DFT results

* Hf2TiS6 in C2/m, freestanding sheet, thickness of 2 layers: rev-vdW-DF2 E_vac − E_CBM 5.79 eV
* α-PbF2 in Pnma, (001) surface, 15.7 Å film: AM05 E_vac − E_CBM 1.93 eV
* (110)-oriented tetragonal silver gallium sulfide surface, 8.2 Å thin film: PBE E_vac − E_CBM 4.32 eV
* (10-11)-oriented titanium dioxide surface in P6222, 3.9 Å thin film: HSEsol E_vac − E_CBM 4.34 eV; vs measured: TiO2 (rutile, P42/mnm): electron affinity = 4 eV (single crystal, derived from Au barrier height, assuming effective mass 9 m0, Au Schottky barrier)
* In2SeS in P-3m1, sheet, 3 layers: PBE+D3 (remark: doubtful) E_vac − E_CBM 4.84 eV
* 2H-tin disulfide in P-3m1, freestanding sheet, thickness of 5 layers: r2SCAN+D3(BJ)-ATM E_vac − E_CBM 5.17 eV; vs measured: SnS2 (P-3m1): electron affinity = 4.16 eV (single crystal, 300 K, slight surface contamination, possible band bending, XPS and IPES)
* (010)-oriented In2Ga2AlP5 surface in Imm2, 4.0 Å thin film: HSE06 E_vac − E_CBM 3.34 eV
* orthorhombic germanium monosulfide, freestanding sheet, thickness of 4 layers: optB86b-vdW E_vac − E_CBM 3.68 eV; vs measured: GeS (Pnma): electron affinity = 4.11 eV (photoemission ionisation energy minus band gap)
* CdTeMoO6 in P-421m, freestanding sheet, 1 layer thick: HSE06@PBE E_vac − E_CBM 4.22 eV
* (11-20)-oriented Tl2VCS surface in P-6m2, 3.5 Å thin film: r2SCAN E_vac − E_CBM 3.02 eV
* (001)-oriented zinc metastannate surface in C2/m, 11.8 Å thin film: PBEsol E_vac − E_CBM 6.19 eV
* (11-20)-oriented hexagonal-diamond germanium surface, H-capped slab of thickness 4.1 Å: PBE E_vac − E_CBM 2.74 eV
* (11-20)-oriented rubidium hexafluoroarsenate surface in R-3, 7.8 Å thin film: PBE E_vac − E_CBM 4.29 eV
* (11-20)-oriented anti-CdCl2-type cesium oxide surface in R-3m, 14.4 Å thin film: HSE06@PBE E_vac − E_CBM 1.20 eV; vs measured: Cs2O (R-3m): electron affinity = 0.6 eV (n-type)
* (001)-oriented alpha-magnesium hydride surface, 9.0 Å thin film: PBEsol E_vac − E_CBM 2.15 eV
* zirconium triselenide in P21/m, freestanding sheet, thickness of 2 layers: rev-vdW-DF2 E_vac − E_CBM 5.28 eV
* (311)-oriented antifluorite lithium telluride surface, 11.8 Å thin film: HSE06@PBE E_vac − E_CBM 2.16 eV
* (110)-oriented β-yttrium disilicate surface in C2/m, 16.1 Å thin film: LDA E_vac − E_CBM 2.27 eV
* (10-10)-oriented InScS3 surface in P63/mmc, 10.8 Å thin film: rev-vdW-DF2 E_vac − E_CBM 5.08 eV
* (11-20)-oriented alpha-lithium gallate surface in R-3m, 4.4 Å thin film: PBE E_vac − E_CBM 3.44 eV
* Zn2NCl in P3m1, freestanding sheet, 1 layer thick: LDA (remark: doubtful) E_vac − E_CBM 3.91 eV
* InBi in F-43m, (110) surface, 9.5 Å film: optB88-vdW E_vac − E_CBM 4.03 eV
* CdCl2-type cobalt chloride, freestanding sheet, thickness of 2 layers: WC E_vac − E_CBM 6.01 eV
* (010)-oriented ordered Rb0.4K0.6Cl surface in C2/m, 5.3 Å thin film: PBE0@PBE E_vac − E_CBM 0.76 eV